Calculated properties

We ran HSE06 on copper gallium disulfide (CuGaS₂) [Pmc2₁, No. 26] and found that its calculated direct gap Eg^dir is 1.90 eV. Experiment gives CuGaS2 (I-42d) a band gap of 2.53 eV (with an exciton binding energy of 29 meV added, extrapolated to 0 K, by photoluminescence, on a single crystal).
When Cs₃YF₆ [P2₁/c, No. 14] is calculated with r²SCAN, the formation energy from the elements is -3.57 eV per atom.
We ran PBE+U on Li₂CoCrO₄ [R3̄m, No. 166] and found that its mean atomic volume is 8.6 A^3/atom.
When CsTiBr₃ [P6₃/mmc, No. 194] is calculated with PBE, the formation energy from the elements is -1.42 eV per atom.
We ran PBE on Li7Sn2 [Cmmm] and found that its magnetization M is 0.00 μB/atom.
We ran r²SCAN on Li₂MgAl [Fm3̄m, No. 225] and found that its bulk modulus is 36 GPa.
We ran r²SCAN on Co₄Fe₃Cr₅S₁₆ [P2, No. 3] and found that its magnetization M is 0.43 μB/atom.
When La₂GeCl₂ [P3̄m1, No. 164] is calculated with PBE, the mean atomic volume is 32.9 A^3/atom.
We ran r²SCAN+rVV10 on Rb₂TcI₆ [I4/m, No. 87] and found that its highest magnetic moment on any atom is 2.36 μ_B, its magnetisation μ0M is 0.00 T and its energy change from FM to the most stable non-FM ordering is -11 meV per magnetic atom.
We ran r²SCAN on Nb₃Sb₂Te₅ [I4̄3m, No. 217] and found that its modulus of elasticity in shear is 70 GPa and its Young's modulus of elasticity is 170 GPa.
We ran r²SCAN+U on CaNi3O6 [C2/m] and found that its magnetization M is 0.00 μB/atom.
We ran HSE06 on Li₂SiTeO₆ [Pnn2, No. 34] and found that its calculated energy band gap is 4.88 eV.
When CsNi₂F₆ [Imma, No. 74] is calculated with r²SCAN+U, the highest magnetic moment on any atom is 2.21 μ_B and the magnetisation μ0M is 0.43 T.
When CaRuB₂ [Pnma, No. 62] is calculated with r²SCAN, the magnetization M is 0.00 μB/atom.
When Si₂O₃ClF [Pc, No. 7] is calculated with r²SCAN+rVV10, the vacuum level offset ΔE_vac between the two sides of an isolated layer is 0.26 eV.
We ran r²SCAN on RbOsO₃ [Pn3̄, No. 201] and found that its formation energy from the elements is -1.43 eV per atom.